AuMg₂Pt [R-3m]
functional: DFT-r2SCAN
lattice constant a: 3.034 Å
lattice constant c: 25.72 Å
density: 10.71 g/cm³
mean distance to the nearest neighbour: 2.733 Å
mean distance from Mg to its 12 nearest neighbours: 2.901 Å

P₃Rb₂ [Fmmm]
functional: DFT-r2SCAN
lattice constant a: 9.026 Å
lattice constant b: 9.679 Å
lattice constant c: 14.72 Å
lab value: a = 9.01, b = 9.641, c = 14.629 Å (diffraction, on the paper's own axes)

BeCdO₂ [I-42d]
functional: DFT-HSE06
lattice constant a: 4.624 Å
lattice constant c: 7.748 Å

ordered GeS₀.₅Se₀.₅ [P3m1], Cl substituting for S (site 1 of 3), site fraction 1/12
functional: DFT-PBEsol
lattice constant a: 3.853 Å
lattice constant c: 19.48 Å
mean distance from the doped site to its 6 nearest neighbours: 2.852 Å
change in volume per atom: 1.254 %

In₇Te₁₀ [R32]
functional: DFT-PBEsol
lattice constant a: 14.86 Å
lattice constant c: 18.88 Å
lab value: a = 14.873, c = 18.91 Å (diffraction)

Sr2Pt4Ga3As [C222], Ni substituting for Pt (site 1 of 3), 1 in 12
functional: DFT-r2SCAN
remark: doubtful: the cells may differ in a second way, such as a distortion that only some of them made, so their differences needn't come from the stated change
lattice constant a: 6.350 Å
lattice constant b: 6.245 Å

Fe₄GaGe₃ [R3], Si substituting for Ge, site fraction 1/12
functional: DFT-PBEsol
lattice constant a: 6.468 Å
lattice constant c: 8.048 Å
mean distance from the doped site to its 13 nearest neighbours: 2.617 Å
change in volume per atom: -0.705 %

Mg2Cd4S3Se3 [P3m1]
functional: DFT-HSE06
lattice constant a: 4.214 Å
lattice constant c: 20.52 Å

C₃Si₇ [Cm], Bi substituting for Si (site 4 of 7), site fraction 1/21
functional: DFT-r2SCAN
lattice constant a: 11.25 Å
lattice constant b: 3.425 Å
lattice constant c: 8.583 Å
mean distance from the doped site to its 2 nearest neighbours: 2.491 Å
change in volume per atom: 4.070 %

ScSnSr, (100) thin film, approximately 7 Å thick, indexed in the unit cell of the ordered structure
functional: DFT-PBEsol
lattice constant a: 4.772 Å
lattice constant b: 8.030 Å
mean distance to the nearest neighbour: 3.066 Å
height between the outermost atoms: 4.702 Å

ordered HfSb₀.₅As₀.₂₅P₀.₂₅, (11-20) thin film, roughly 8 angstroms thick
functional: DFT-PBEsol
lattice constant a: 6.594 Å
lattice constant b: 13.09 Å
mean distance to the nearest neighbour: 2.614 Å
height between the outermost atoms: 6.309 Å

CoPdNi4 [Cm], Fe substituting for Ni (site 1 of 4), 1 in 24
functional: DFT-r2SCAN
lattice constant a: 10.89 Å
lattice constant b: 2.549 Å
lattice constant c: 5.082 Å
mean distance from the doped site to its 12 nearest neighbours: 2.541 Å
change in volume per atom: 0.370 %

Ti3Bi [C2/c], Hf substituting for Ti (10-fold site), 1 in 24
functional: DFT-r2SCAN
lattice constant a: 12.01 Å
lattice constant b: 10.76 Å
lattice constant c: 5.338 Å
mean distance from the doped site to its 10 nearest neighbours: 2.784 Å
change in volume per atom: 0.714 %

Ga₂GeO₅ [Pnnm], Cr substituting for Ge, site fraction 1/4
functional: DFT-r2SCAN
lattice constant a: 8.082 Å
lattice constant b: 8.333 Å
lattice constant c: 5.860 Å
mean distance from the doped site to its 4 nearest neighbours: 1.790 Å
change in volume per atom: 0.390 %

Cl₂Cs₂I₂Sn [I4/mmm]
functional: DFT-r2SCAN
lattice constant a: 5.610 Å
lattice constant c: 19.11 Å
lab value: a = 5.59, b = 5.59, c = 18.898 Å (single crystal, 293 K, single-crystal X-ray diffraction)

orthorhombic SiS2 [Ibam], Se substituting for Si, 1 in 12
functional: r2SCAN+D3(BJ)
lattice constant a: 5.285 Å
lattice constant b: 10.16 Å
lattice constant c: 5.578 Å
mean distance from the doped site to its 4 nearest neighbours: 2.371 Å
change in volume per atom: 2.671 %

Fe4TiSi3 [P4/mmm], Sb substituting for Si (site 3 of 3), 1 in 12
functional: DFT-r2SCAN
lattice constant a: 3.968 Å
lattice constant c: 5.585 Å
mean distance from the doped site to its 8 nearest neighbours: 2.462 Å
change in volume per atom: 2.835 %

AlMg₆Zn [P-6m2], Sn substituting for Al, site fraction 1/6
functional: DFT-r2SCAN
lattice constant a: 6.165 Å
lattice constant c: 4.931 Å
mean distance from the doped site to its 12 nearest neighbours: 3.100 Å
change in volume per atom: 0.795 %

L12 Ni3Sn [Pm-3m], V substituting for Sn, 1 in 8
functional: DFT-r2SCAN
lattice constant a: 3.667 Å
mean distance from the doped site to its 12 nearest neighbours: 2.512 Å
change in volume per atom: -1.707 %

monoclinic As₂Te₃, Ga substituting for Te (site 1 of 3), site fraction 1/18
functional: rev-vdW-DF2
lattice constant a: 13.34 Å
lattice constant b: 4.112 Å
lattice constant c: 10.30 Å
mean distance from the doped site to its 3 nearest neighbours: 2.664 Å
change in volume per atom: -3.697 %

ordered ZnS₀.₅Se₀.₅ [Pm], Sb substituting for S (site 1 of 3), site fraction 1/6
functional: DFT-r2SCAN
lattice constant a: 6.762 Å
lattice constant b: 3.959 Å
lattice constant c: 9.765 Å
mean distance from the doped site to its 4 nearest neighbours: 2.554 Å
change in volume per atom: 3.280 %

MoNbP₃Ta [Amm2]
functional: DFT-r2SCAN
lattice constant a: 3.267 Å
lattice constant b: 3.290 Å
lattice constant c: 17.18 Å

D022 Al₃V [I4/mmm], Y substituting for vanadium, site fraction 1/9
functional: DFT-r2SCAN
lattice constant a: 3.782 Å
lattice constant c: 8.374 Å
mean distance from the doped site to its 12 nearest neighbours: 2.858 Å
change in volume per atom: 3.684 %

CCuN₂ [Cmcm]
functional: DFT-r2SCAN
lattice constant a: 2.959 Å
lattice constant b: 6.264 Å
lattice constant c: 9.403 Å
density: 3.947 g/cm³
mean distance to the nearest neighbour: 1.421 Å
shortest distance between two atoms: 1.230 Å
lab value: a = 2.992, b = 6.178, c = 9.4 Å (diffraction, on the paper's own axes)

MnMoV₂ [P4/mmm], Fe substituting for Mn, site fraction 1/8
functional: DFT-r2SCAN
lattice constant a: 4.185 Å
lattice constant c: 2.973 Å
mean distance from the doped site to its 8 nearest neighbours: 2.574 Å
change in volume per atom: -0.076 %

AlN₇Sc₆ [R-3]
functional: DFT-r2SCAN
lattice constant a: 8.310 Å
lattice constant c: 7.699 Å

Y2NiGe6 [Pm], La substituting for Y (10-fold site), 1 in 8
functional: DFT-r2SCAN
lattice constant a: 3.980 Å
lattice constant b: 4.067 Å
lattice constant c: 10.97 Å
mean distance from the doped site to its 10 nearest neighbours: 3.109 Å
change in volume per atom: 1.508 %

ZrV6Mn2 [C2/m]
functional: DFT-r2SCAN
lattice constant a: 9.646 Å
lattice constant b: 2.946 Å
lattice constant c: 9.123 Å
density: 6.932 g/cm³
mean distance to the nearest neighbour: 2.496 Å
β of the conventional cell: 110.6 °

Br₂CdI₂Pb [C2/m]
functional: r2SCAN+D3(BJ)
lattice constant a: 15.19 Å
lattice constant b: 4.300 Å
lattice constant c: 7.572 Å

Ba2Pt3PdGa4 [C222]
functional: DFT-r2SCAN
lattice constant a: 6.345 Å
lattice constant b: 6.365 Å
lattice constant c: 10.41 Å

In4Ga3Sb7 [R3]
functional: DFT-r2SCAN
lattice constant a: 11.91 Å
lattice constant c: 11.03 Å

ClNTh [P4/nmm], I substituting for Cl, site fraction 1/16
functional: DFT-r2SCAN
lattice constant a: 4.093 Å
lattice constant c: 7.124 Å
mean distance from the doped site to its 13 nearest neighbours: 3.417 Å
change in volume per atom: 1.836 %